DFT results

monoclinic Cr2F5 [C2/c] by DFT (r2SCAN) → largest spin moment on one atom 3.003 μB; vs experimental value: ordered moment = 3.59 μB (for Cr, 2 K, neutron powder diffraction)
Rb2AgCrF6 [Fm-3m], -2% uniaxial strain along [110] by DFT-PBE → largest spin moment on one atom 2.818 μB, energy relative to the unstrained cell 1.004 meV/atom, uniaxial stress, positive in tension -0.812 GPa
Na4TiCrO6 [C2/c] by PBE+U → largest spin moment on one atom 2.150 μB
tetragonal Ba2MnTeO6 [I4/mmm] by PBE+U → largest spin moment on one atom 4.570 μB; vs experimental value: Ba2MnTeO6 (Fm-3m): ordered moment = 4.34 μB (for Mn, 2.1 K, neutron powder diffraction)
tetragonal Nd2ZnO4 [I4/mmm] by DFT-PBE → largest spin moment on one atom 2.896 μB
Eu2STe [P4/mmm], +2% uniaxial strain along [001], other dimensions held by DFT-PBEsol → largest spin moment on one atom 7.053 μB
orthorhombic Eu2IrRhGe2 [Pmc21] by PBE+U → largest spin moment on one atom 6.720 μB
alpha-Fe2O3, ferromagnetic by DFT (r2SCAN) → largest spin moment on one atom 4.183 μB; vs experimental value: Fe2O3 (hematite, R-3c): ordered moment = 4.9 μB (for Fe, bulk)
monoclinic Na2LiCr6O13 [C2/m] by DFT (r2SCAN) → largest spin moment on one atom 2.500 μB
monoclinic Hf2TiVO8 [C2/m], (001) plane strained biaxially by -0.8% by DFT-PBE → largest spin moment on one atom 0.947 μB
monoclinic Mn2VPO7 [Cm] by DFT (r2SCAN) → largest spin moment on one atom 4.500 μB
orthorhombic MnSiO4 [Cmmm], (001) plane strained biaxially by +1% by DFT-PBE → largest spin moment on one atom 2.556 μB, energy relative to the unstrained cell 2.077 meV/atom, mean in-plane stress, positive in tension 4.200 GPa
hexagonal Ba3Fe2MoO9 [P63/mmc] by PBE+U → largest spin moment on one atom 4.230 μB
GeCrTe3, sheet, +0.8% biaxial strain in its plane by DFT-PBEsol → largest spin moment on one atom 3.000 μB, energy relative to the unstrained cell 1.118 meV/atom, mean in-plane stress, positive in tension 0.598 N/m
LiFe3Co2O8 [R3m] by DFT (r2SCAN) → largest spin moment on one atom 4.010 μB
monoclinic Mn2SeTe [P2/m], uniaxial [001] strain of +3%, laterally clamped by DFT-PBE → largest spin moment on one atom 4.100 μB, energy relative to the unstrained cell 5.610 meV/atom, uniaxial stress, positive in tension 2.969 GPa
cubic Sr2TiMnO6 [Fm-3m], shear strain of +3.6% between the [001] and [110] directions by DFT (LDA) → largest spin moment on one atom 2.496 μB, energy relative to the unstrained cell 5.509 meV/atom, shear stress 4.479 GPa
CoBrCl, two-dimensional (2D) nanosheet, biaxially strained in plane by +1.5% by PW91 → largest spin moment on one atom 2.478 μB, energy relative to the unstrained cell 2.028 meV/atom, mean in-plane stress, positive in tension 0.688 N/m
rhombohedral CdMnSSe [R3m] by DFT (r2SCAN) (remark: not the ground state) → largest spin moment on one atom 4.356 μB
monoclinic Rb3FeSn2O7 [C2/c] by DFT (r2SCAN) → largest spin moment on one atom 4.010 μB
monoclinic FeZnSi2O6 [C2/c] by PBE+U → largest spin moment on one atom 3.760 μB
K6MnO4 [P63mc], spins alternating (0001) planes by DFT (r2SCAN) → largest spin moment on one atom 3.865 μB, energy relative to the ferromagnetic start -4.34 meV per Mn atom
hexagonal K3Cr2F9 [P63/mmc] by PBE+U → largest spin moment on one atom 2.890 μB
rhombohedral Cs4CdNi3F12 [R-3m], (0001) plane strained biaxially by +3.6% by WC → largest spin moment on one atom 1.647 μB
antiperovskite Fe3RhN [Pm-3m], +1% biaxial strain in the (001) plane, other dimensions held by DFT-PBE → largest spin moment on one atom 2.558 μB, energy relative to the unstrained cell 2.910 meV/atom, mean in-plane stress, positive in tension 4.162 GPa
Ca2VTaO6 [P21/m] by PBE+U → largest spin moment on one atom 1.840 μB
tetragonal Gd2CuO4 [I4/mmm] by WC → largest spin moment on one atom 6.885 μB
SrCaRuO4 [I4mm] by RPBE (remark: doubtful) → largest spin moment on one atom 0.099 μB
rhombohedral BiFeO3 [R3c], +3.6% biaxial strain in the (0001) plane by mBJ → largest spin moment on one atom 4.004 μB; vs experimental value: unstrained BiFeO3 (R3c): ordered moment = 3.75 μB (for Fe)
monoclinic Li2Hf2MnF14 [C2/m] by DFT (r2SCAN) → largest spin moment on one atom 3.120 μB
trigonal Rb2In2V2O7 [P-31m] by PBE+U → largest spin moment on one atom 1.890 μB
monoclinic Na2CoNiF6 [C2] by DFT (r2SCAN) → largest spin moment on one atom 2.770 μB